DFT results

## monoclinic CaAuBiSe3 [P21/m, #11], (001) facet, film thickness 9.5 Å
HSE06 results
theoretical smallest valence-to-conduction band gap at the same k-point: 1.321 eV

## scheelite-type cesium pertechnetate [I41/a, #88], (001) facet, film thickness 13.9 Å
PBEsol results
theoretical smallest valence-to-conduction band gap at the same k-point: 3.663 eV

## BNbO4 [F-43m], (110) surface, 13.4 Å film
HISS+SOC results
theoretical smallest valence-to-conduction band gap at the same k-point: 3.927 eV

## orthorhombic strontium peroxide [Cmcm, #63], (100) facet, film thickness 5.2 Å
HSE12 results
theoretical smallest valence-to-conduction band gap at the same k-point: 4.353 eV

## BSe [R-3m], sheet, 2 layers
rev-vdW-DF2 results
theoretical smallest valence-to-conduction band gap at the same k-point: 2.935 eV

## monoclinic Ca2WO5 [C2, #5]
HSE06 results
theoretical smallest valence-to-conduction band gap at the same k-point: 5.367 eV

## tetragonal ordered Ge0.5Si0.5O2 [P-421m, #113]
PBE0@PBE results
theoretical smallest valence-to-conduction band gap at the same k-point: 5.861 eV

## monoclinic RhBi2 [P21/c, #14], (010) facet, film thickness 6.8 Å
HSEsol+SOC results
remark: doubtful: the gap is so narrow that the bands may be crossed or inverted
theoretical smallest valence-to-conduction band gap at the same k-point: 0.174 eV

## orthorhombic YTaN2O [Pmc21, #26]
mBEEF results
theoretical smallest valence-to-conduction band gap at the same k-point: 1.943 eV
experiment: YTaN2O (alloy, Pnma): band gap = 2.1 eV (diffuse reflectance)

## tetragonal FrLiPo [P4/nmm, #129], (100) facet, film thickness 10.3 Å
HSE12s+SOC results
theoretical smallest valence-to-conduction band gap at the same k-point: 1.261 eV

## orthorhombic Ba2PbF6 [Immm, #71], (100) facet, film thickness 8.6 Å
HSE06 results
theoretical smallest valence-to-conduction band gap at the same k-point: 6.326 eV

## rock-salt KBr [Fm-3m], (001) surface, 16.4 Å film
WC results
theoretical smallest valence-to-conduction band gap at the same k-point: 4.433 eV
experiment: bulk KBr (Fm-3m): band gap = 7.4 eV

## Rb2SrSn2Se4 [C2/m], (010) surface, 8.4 Å film
HSE06 results
theoretical smallest valence-to-conduction band gap at the same k-point: 1.877 eV

## rhombohedral MgAl2Se4 [R-3m, #166], 2D form, 1L
LDA results
theoretical smallest valence-to-conduction band gap at the same k-point: 1.284 eV

## orthorhombic silver aluminum sulfide [Pna21, #33], (010) facet, film thickness 3.9 Å
HISS results
theoretical smallest valence-to-conduction band gap at the same k-point: 4.429 eV
experiment: bulk AgAlS2 (chalcopyrite, I-42d): band gap = 3.13 eV

## Sr5O4 [I4/m], (001) surface, 10.4 Å film
HSE06 results
theoretical smallest valence-to-conduction band gap at the same k-point: 0.802 eV

## Ag2In2GeO6 [C2/m]
HSE06 results
theoretical smallest valence-to-conduction band gap at the same k-point: 2.086 eV

## tetragonal RbKCaH4 [I4mm, #107]
PBEsol results
theoretical smallest valence-to-conduction band gap at the same k-point: 3.204 eV

## orthorhombic CuSbTe [Pnma, #62], (110) facet, film thickness 8.2 Å
HSE06 results
theoretical smallest valence-to-conduction band gap at the same k-point: 1.250 eV

## monoclinic potassium hexafluorozirconate [C2/c, #15], (010) facet, film thickness 11.4 Å
HSE06 results
theoretical smallest valence-to-conduction band gap at the same k-point: 7.944 eV

## BaPdCl4 [Pbcn], (010) surface, 18.6 Å film
HISS results
theoretical smallest valence-to-conduction band gap at the same k-point: 3.994 eV

## K5H3F2 [C2/m], (010) surface, 5.8 Å film
HSE06 results
theoretical smallest valence-to-conduction band gap at the same k-point: 3.399 eV

## AlBNP [P3m1], (11-20) surface, 6.3 Å film
PBEsol results
theoretical smallest valence-to-conduction band gap at the same k-point: 1.822 eV

## tetragonal KGaPo2 [I4/mcm, #140]
HISS results
theoretical smallest valence-to-conduction band gap at the same k-point: 1.427 eV
hole conductivity effective mass (directional harmonic mean): 0.489 m₀

## monoclinic LuSeO3F [P21/m, #11]
HSE06 results
theoretical smallest valence-to-conduction band gap at the same k-point: 5.645 eV

## trigonal BiSF [P3m1, #156]
r2SCAN+rVV10 results
theoretical smallest valence-to-conduction band gap at the same k-point: 1.845 eV

## monoclinic WMo2Se4Te2 [Cm, #8], 2D form, 1L
LDA results
theoretical smallest valence-to-conduction band gap at the same k-point: 1.365 eV

## tetragonal CuCd2InS4 [I-42m, #121], (100) facet, film thickness 11.3 Å
HSE06 results
theoretical smallest valence-to-conduction band gap at the same k-point: 1.981 eV

## Zr2TiO6 [P42/mnm], (100) surface, 9.5 Å film
r2SCAN+D3(BJ)-ATM results
theoretical smallest valence-to-conduction band gap at the same k-point: 3.378 eV

## CaTi2WO8 [C2/m]
r2SCAN results
theoretical smallest valence-to-conduction band gap at the same k-point: 2.586 eV

## monoclinic RbSb2 [C2/m, #12], (110) facet, film thickness 8.0 Å
HSE06 results
theoretical smallest valence-to-conduction band gap at the same k-point: 1.111 eV

## CaPb2Te3, slab model of the (010) surface, with a thickness of about 10 Å
SCAN+rVV10 results
theoretical smallest valence-to-conduction band gap at the same k-point: 1.406 eV